With r²SCAN, we obtain for Rh3Hg2Sb (P-3m1) an atomic volume of 16.9 Å³/atom.
With r²SCAN, we obtain for SnCu$_2$O$_3$ (Imm2, #44) a calculated band gap of 0.00 eV.
With r2SCAN+D3(BJ), we obtain for BiSbTe5 (Cm) (-3% uniaxial strain along [010], other dimensions held) an E$_{strain}$ of 7.231 meV/atom and a σ (uniaxial, tension positive) of -2.136 GPa.
Calculations on Cd1 Cu2 Pb1 S1 Te3 (Cm) with HISS (remark: doubtful) yield a calculated band gap of 0.48 eV.
Calculations on RbAsCl3F (P1) (-4.5% biaxial strain in the (001) plane) with GGA-PBEsol yield a D$_{calc}$ of 2.758 g/cc and a mean nearest-neighbour distance of 2.319 Å.
Calculations on NiAuSb (F$\bar{4}$3m, #216) with MACE-MPA-0 (machine-learned potential) yield a bulk elastic modulus of 98 GPa.
With r²SCAN, we obtain for InPd$_2$Gd (Fm$\bar{3}$m, #225) ((001) plane strained biaxially by -1%) a calculated band gap of 0.00 eV.
With GGA-PBEsol, we obtain for tetragonal BaO$_2$ (uniaxial strain ε = -1% along [100]) (remark: without LO-TO splitting) a highest-frequency Γ mode without LO–TO splitting of 919 cm⁻¹. Measurements on unstrained BaO2 (I4/mmm) find a highest zone-centre phonon of 843 cm⁻¹ (powder, Raman).